{"formula": "MoPtRhTa", "sg": "Pmmm", "xc": "SCAN+rVV10", "theoretical E_g [eV]": 0.00}
{"formula": "Al2O3", "sg": "P63/mmc", "xc": "rSCAN", "theoretical E_g [eV]": 5.28, "observed": "Al2O3 (hR10, R-3c): band gap 8.7 eV (ceramic, >99% purity)"}
{"formula": "Hf2Ir2BiSb", "sg": "P-4m2", "xc": "B3PW91", "theoretical E_g [eV]": 1.17}
{"formula": "O₃ScY", "sg": "R-3", "case": "fixed ScInO₃ cell", "xc": "evGW0@PBEsol", "theoretical E_g [eV]": 6.66, "observed": "O3ScY (phase not stated): band gap 5.8 eV (film, co-sputtered on Ge)"}
{"formula": "As₄Th₃", "sg": "R-3m", "xc": "HSE06", "theoretical E_g [eV]": 0.00, "observed": "As4Th3 (I-43d): band gap 0.43 eV (experimental value quoted from the Gmelin handbook)"}
{"formula": "rhombohedral BaTiO3", "sg": "R3m", "case": "-1.6% biaxial strain in the (11-20) plane", "xc": "TPSS", "theoretical E_g [eV]": 1.86, "observed": "unstrained BaTiO3 (tetragonal, P4mm): band gap 3.2 eV"}
{"formula": "InO₈SbV₂", "sg": "P2", "xc": "PBEsol", "theoretical E_g [eV]": 2.07}
{"formula": "Mg5STe4", "sg": "I-4", "xc": "HSE06", "theoretical E_g [eV]": 3.25}
{"formula": "baddeleyite-type NNbO", "xc": "MS1", "theoretical E_g [eV]": 1.99, "observed": "NNbO (P21/c): band gap 2.1 eV (film)"}
{"formula": "FeNb₂", "sg": "P-3m1", "case": "under an applied pressure of 2.5 GPa", "xc": "LDA", "theoretical E_g [eV]": 0.00}
{"formula": "CaC2-III", "sg": "C2/m", "xc": "WC", "theoretical E_g [eV]": 1.98}
{"formula": "BaBiHgK", "sg": "F-43m", "xc": "HSE06", "theoretical E_g [eV]": 1.09}
{"formula": "CdAt2", "sg": "P42/nmc", "xc": "r2SCAN+D3(BJ)", "theoretical E_g [eV]": 1.64}
{"formula": "Lu2RuNi3", "sg": "R-3m", "case": "-2.4% biaxial strain in the (10-10) plane", "xc": "r2SCAN+rVV10+SOC", "theoretical E_g [eV]": 0.00}
{"formula": "C₂FHf₃", "sg": "P-3m1", "xc": "HSE12s+SOC", "theoretical E_g [eV]": 0.00}
{"formula": "LiSeTeY", "sg": "R3m", "xc": "TASK", "theoretical E_g [eV]": 2.12}